Calculated properties

At the DFT (PBE) level, α-gallium orthophosphate ((0001) plane strained biaxially by -1.5%) shows a theoretical VBM–CBM gap of 4.46 eV. As measured, unstrained GaPO4 (P3121) has a band gap of 7.1 eV. According to DFT (PBE), GeScSbTe4 [I-4m2] (-0.75% uniaxial strain along [001]) has an energy difference ΔE with respect to the unstrained lattice of 0.511 meV per atom and a uniaxial stress σ (positive in tension) of -0.701 GPa. At the PET-OMAD-S+D3(BJ) (machine-learned potential) level, monoclinic Mg3Bi2S2Cl8 [C2/m] (remark: without LO-TO splitting) shows a maximum zone-center phonon frequency (no LO-TO splitting) of 472 1/cm. According to DFT (PBE), PtCu2Al3 [P4/mmm] (+1.12% shear strain between [001] and [100]) has a theoretical VBM–CBM gap of 0.00 eV.